Computed values

[HSE06] MnTe [P63/mmc]: net magnetic moment = 0.0 μB per atom
[PET-OMAD-S (machine-learned potential)] ε-niobium nitride: volume = 11 Å³ per atom [measured: NbN (Fm-3m): volume 10.57 Å³/atom (diffraction)]